HSE06 predicts that ordered Hf0.5Ti1.5CAs (P3m1, trigonal) has a theoretical VBM–CBM gap of 0.0 eV.
HSE06 predicts that LaO4P (I41/a, tetragonal) has a theoretical VBM–CBM gap of 6.8 eV. Experiment gives LaO4P (P21/c) an optical gap of 8.0 eV (host exciton creation energy near 10 K).
DD-r2SCANH predicts that Al2Se5 (C2/m, monoclinic) (uniaxial ε_[010] = -3%, ε⊥ = 0) (remark: doubtful: the step to a band edge, which was taken from another method's bands, may not hold here) has a theoretical VBM–CBM gap of 2.4 eV.
r2SCAN gives Mo10TaTi (P-1, triclinic) a theoretical VBM–CBM gap of 0.0 eV.
CAM-B3LYP gives ordered In0.25Ga0.5Al0.25Sb (P-42m, tetragonal) (+2% isotropic strain within the (001) plane) a theoretical VBM–CBM gap of 2.5 eV.
HISS predicts that GePbSi6 (Cm, monoclinic) has a theoretical VBM–CBM gap of 0.7 eV.
WC gives MgGeSb2O8 (C2/m) a theoretical VBM–CBM gap of 0.8 eV.
DD-PBE0 gives F6KNaSn (P312, trigonal) a theoretical VBM–CBM gap of 12.4 eV.
HSE06 predicts that In3AlAs3Sb (Pmm2) has a theoretical VBM–CBM gap of 0.5 eV.
HSE06+D3 gives InS3Sc (P21/m, monoclinic) a theoretical VBM–CBM gap of 2.8 eV.
r2SCAN predicts that Ca2CoN2Pt (Pmmm, orthorhombic) has a theoretical VBM–CBM gap of 0.0 eV.
HSE12s predicts that AgBO2 (C2/m, monoclinic) has a theoretical VBM–CBM gap of 3.5 eV.